First-principles data

beta-beryllium oxide; HSE06@PBE; computed Eg (direct) 9.087 eV [experiment: BeO (wurtzite, P63mc): band gap 10.6 eV]
BaTiO3 (Amm2), +1.5% biaxial strain in the (010) plane; GW (G0W0 from PBE); computed Eg (direct) 3.999 eV [experiment: unstrained BaTiO3 (tetragonal, P4mm): smallest direct gap 3.05 eV (single crystal, 298 K, from k^2 extrapolation, optical absorption edge)]
hexagonal yttrium oxide (P-3m1, trigonal); mBJ; computed Eg (direct) 6.161 eV [experiment: Y2O3 (Ia-3): band gap 5.6 eV (approximate value)]
SiSe2 (Ibam); HSE03; computed Eg (direct) 2.484 eV
monoclinic Pb2LaNbO6 (C2/m, monoclinic), on the lattice of Ba2LaNbO6; HSE06@PBE; computed Eg (direct) 3.182 eV
Ga3AlAs4 (P-4m2); PBEsol; computed Eg (direct) 0.706 eV [experiment: Ga0.75Al0.25As (alloy, F-43m): band gap 1.81 eV (film, 300 K, direct, reflectivity)]
orthorhombic SnHfS3 (Pnma, orthorhombic), -3% uniaxial strain along [010]; PBEsol; computed Eg (direct) 0.807 eV
NaLiBa2As2 (P-62m), -3% biaxial strain in the (10-10) plane; HSE06@PBE; computed Eg (direct) 1.286 eV
trigonal ordered Si0.5Ge0.5 (P3m1, trigonal), +1% uniaxial strain along [1-100], other dimensions held; HSE06@PBE; computed Eg (direct) 1.037 eV
CuPt-ordered InGaAs2 (R3m), +1% biaxial strain in the (0001) plane, other dimensions held; WC+SOC (remark: doubtful: the gap is so narrow that the bands may be crossed or inverted); computed Eg (direct) 0.047 eV [experiment: unstrained Ga0.5In0.5As (alloy, F-43m): band gap 0.81 eV]
tetragonal Pb2TiSnO6 (P4mm, tetragonal); HSE06; computed Eg (direct) 3.326 eV
Ti2N2ClBr, two-dimensional (2D) nanosheet, on the lattice of Zr2N2ClBr; HSE06; computed Eg (direct) 2.295 eV
trigonal SiC (silicon carbide) (P3m1, trigonal); PBEsol; computed Eg (direct) 2.746 eV [experiment: SiC (cubic, F-43m): smallest direct gap 6.0 eV (300 K)]
orthorhombic GaAl2N3 (C222, orthorhombic), at 2.5 GPa; r²SCAN; computed Eg (direct) 3.924 eV [experiment: GaAl2N3 (alloy, P63mc): band gap 4.87 eV (film, optical transmittance and reflectance)]
monoclinic ordered Ge0.375Si0.625 (Pm, monoclinic); PBE; computed Eg (direct) 0.285 eV
PbZnSe2 (R3m); HSE06@PBE; computed Eg (direct) 1.675 eV